[EAM (force field)] Fe3NiAu4 (P2/m, #10): atomic volume = 14.1 Å3/atom
[DFT (PBEsol)] O3-LiMoO2: atomic volume = 8.8 Å3/atom
[PET-OMat-S+D3(BJ) (machine-learned potential)] Li3PS4 (I-42m, #121): atomic volume = 18.5 Å3/atom
[DFT (PBEsol)] Ti5NbN6 (C2/m, #12): atomic volume = 9.5 Å3/atom
[DFT (PBEsol)] La2AuCuAl6 (P4mm, #99): atomic volume = 19.8 Å3/atom
[DFT (PBEsol)] Fe5Ni (Cmmm, #65): atomic volume = 10.8 Å3/atom
[PET-OMat-S (machine-learned potential)] ThSi2-type BaGe2 (I4_1/amd, #141): atomic volume = 28.7 Å3/atom; vs experimental value: volume 27.93 Å³/atom (diffraction)
[GFN1-xTB (tight binding)] zinc-blende CuBr: atomic volume = 24.5 Å3/atom; vs experimental value: volume 23.09 Å³/atom (diffraction)
[PET-MAD-S 1.6 (machine-learned potential)] ordered Hf0.5Ti0.5O2 (C2/m, #12): atomic volume = 13.2 Å3/atom
[MACE-MPA-0+D3(BJ) (machine-learned potential)] InAlO3 (R3c, #161): atomic volume = 10.3 Å3/atom
[MACE-MPA-0+D3(BJ) (machine-learned potential)] hafnon (HfSiO4): atomic volume = 10.8 Å3/atom; vs experimental value: volume 10.73 Å³/atom (diffraction)
[MACE-MPA-0+D3(BJ) (machine-learned potential)] Mo3SeS5 (Cm): atomic volume = 18.0 Å3/atom
[DFT (PBEsol)] ordered Mg0.125Cd0.125Zn0.75O (Cm, #8): atomic volume = 12.3 Å3/atom
[CHGNet 0.3.0 (machine-learned potential)] TaNbO5 (Pmn2_1, #31): atomic volume = 14.4 Å3/atom
[DFT (r2SCAN)] HfZrAu3In3 (Fmm2, #42): atomic volume = 19.9 Å3/atom
[EAM (force field)] Fe3Ag (Pm-3m): atomic volume = 13.8 Å3/atom